GGA-PBEsol run on Ga1 Hg2 Y3 [P4/mmm, tetragonal] finished: average volume per atom = 24 Å^3/atom
GGA-PBEsol run on K1 Sb1 Sr1 [P4/nmm, tetragonal] finished: average volume per atom = 43 Å^3/atom
AM05 run on Ga4P2AsSb [P3m1] finished: average volume per atom = 23 Å^3/atom
AM05 run on Mg3Zn2S3Se2 [R3m], at 1 GPa finished: average volume per atom = 22 Å^3/atom
TM run on As1 B2 Sb1 [R3m, rhombohedral], +1.6% equibiaxial strain in (0001) finished: average volume per atom = 16 Å^3/atom
r2SCAN+D4 run on Hg1 S3 Se1 Zn3 [Pm, monoclinic] finished: average volume per atom = 22 Å^3/atom
HSE12 run on Nb3 V2 [Fmmm, orthorhombic] (remark: doubtful: it relaxed to a cell whose proportions differ from the given one's by over 8%) finished: average volume per atom = 16 Å^3/atom
r2SCAN+D3(BJ) run on thortveitite-type Y2Si2O7 finished: average volume per atom = 13 Å^3/atom; vs experimental value: volume = 12.92 Å³/atom (280 K, diffraction)